Simulation summary

| Crystal | Space group | System | measured | Theory | Remark | Calculated direct band gap [eV] |
|---|---|---|---|---|---|---|
| wurtzite ZnSe | P63mc | (10-10) surface, 10.3 Å film | bulk ZnSe (wurtzite, P63mc): band gap 2.8 eV (300 K, direct) | HSE06@PBE | - | 2.726 |
| (010) monoclinic ordered In₀.₂₅Al₀.₇₅As surface | Cm, No. 8 | film 4.1 angstroms in thickness | - | HSE06@PBE | - | 2.678 |
| ScCl3 | R-3 | - | - | GLLB-SC | - | 6.493 |
| MgCdS2 | P3m1 | - | - | GLLB-SC | - | 3.632 |
| quartz (silica) | P3₂21, No. 154 | (101̄0) facet, film 11.4 angstroms in thickness | bulk SiO2 (P42/mnm): optical gap 8.75 eV (single crystal, 290 K, optical absorption threshold) | PBE+D3(BJ) | doubtful: the cell's symmetry or starting geometry may have kept it from a lower structure | 2.583 |
| hexagonal diamond Si | P63/mmc | (11-20) surface, 7.7 Å film, hydrogen-capped | bulk Si (Fd-3m): smallest direct gap 3.43 eV (0 K, at zone centre) | PBE0@PBE | - | 3.272 |
| Ga2GeSiO7 | Cm | (010) surface, 4.1 Å film | - | HSE06@PBE | - | 2.126 |
| rhombohedral ZnSiN₂ (zinc silicon nitride) | R3̄m, No. 166 | - | - | HSE06@PBE | - | 4.065 |
| Hf2S3Se | Cm | - | - | DFT (LDA) | - | 0.768 |
| rhombohedral ordered In₀.₅Ga₀.₅S | R3m, No. 160 | - | - | PBE+D3 | - | 0.884 |
| (100) tetragonal RbLiS surface | P4/nmm, No. 129 | film 10.9 angstroms in thickness | - | HSE06@PBE | - | 3.222 |
| AlNbO4 | Pbcn | - | - | DFT-PBEsol | - | 2.850 |